First-principles data

| Formula | Space group | Functional | Remark | Bulk modulus [GPa] | experiment |
|---|---|---|---|---|---|
| cubic ZnSnF6 | Fm-3m | DFT (PBEsol) | - | 88 | - |
| rhombohedral B5P3Sb2 | R3m | PET-MAD-S 1.6 (machine-learned potential) | - | 141 | - |
| ilmenite MgTiO3 | - | r2SCAN meta-GGA | - | 183 | bulk modulus = 161 GPa (single crystal, high-pressure single-crystal X-ray diffraction) |
| orthorhombic BeZn3SeTe2S | Pmm2 | PET-MAD-S 1.6+D3(BJ) (machine-learned potential) | - | 61 | - |
| tetragonal Hf2Sn | I4/mcm | PET-OMat-S (machine-learned potential) | - | 109 | - |
| orthorhombic Sc2ZnSb | Amm2 | DFT (PBEsol) | - | 81 | - |
| La2CrNiO6 | R-3 | DFT (PBEsol) | - | 185 | - |
| hexagonal TaWInC | P-6m2 | DFT (PBEsol) | - | 193 | - |
| cubic ZrCu2Zn | Fm-3m | DFT (PBEsol) | - | 139 | - |
| monoclinic BiSb3O8 | C2 | MACE-MPA-0 (machine-learned potential) | - | 74 | - |
| tetragonal LaLuZrGa2 | I-4m2 | PET-OMat-S (machine-learned potential) | - | 59 | - |
| rhombohedral LiMgSeI | R3m | DFT (PBEsol) | - | 30 | - |
| orthorhombic ordered Ba0.5Ca1.5BeN2 | Amm2 | DFT (PBEsol) | - | 77 | - |
| rhombohedral Ta2PtCu3 | R-3m | EAM (force field) | - | 168 | - |
| trigonal HfNbMo2N4 | P3m1 | DFT (PBEsol) | - | 331 | - |
| orthorhombic HfNbMo2C4 | Pmm2 | DFT (PBEsol) | - | 319 | - |
| orthorhombic Cs2MgBrClI2 | Immm | PET-MAD-S 1.6+D3(BJ) (machine-learned potential) | - | 18 | - |
| rhombohedral ordered Hg0.375Cd0.625S | R3m | PET-MAD-S 1.6 (machine-learned potential) | - | 58 | - |
| triclinic Zn3As2O8 | P-1 | DFT (PBEsol) | - | 75 | - |
| monoclinic Na2YSbO4 | P2/m | DFT (PBEsol) | - | 84 | - |
| MgCdGe2As4 | I-4 | DFT (PBEsol) | - | 59 | - |
| monoclinic ordered Cd0.25Hg0.25Zn0.5Te0.5Se0.5 | Cm | PET-OMat-S (machine-learned potential) | - | 42 | - |
| triclinic Au2HgGeTeSSe2 | P1 | r2SCAN meta-GGA | doubtful: it relaxed to a cell whose proportions differ from the given one's by over 8% | 22 | - |
| orthorhombic ordered PbSe0.5S0.25Te0.25 | Cmmm | DFT-LDA | - | 58 | - |
| tetragonal Sr2PtH4 | I4/mmm | vdW-DF3-opt1 | - | 49 | - |
| Tl2SnMg2Te4 | C2/m | PET-OMAD-S (machine-learned potential) | - | 23 | - |
| monoclinic Cd2V2O7 | C2/m | PET-OMAD-S (machine-learned potential) | - | 91 | - |
| orthorhombic La2NiPdMn2Ge4 | C222 | r2SCAN meta-GGA | - | 100 | - |
| triclinic CsYIn2I4Br2 | P1 | DFT (PBEsol) | - | 11 | - |
| tetragonal CuNiGaAl | P4mm | DFT (PBEsol) | - | 149 | - |
| CdAl2O4 | P-42m | PET-OMAD-S (machine-learned potential) | - | 110 | - |
| trigonal RbCdYCl6 | P312 | PET-MAD-S 1.6 (machine-learned potential) | - | 15 | - |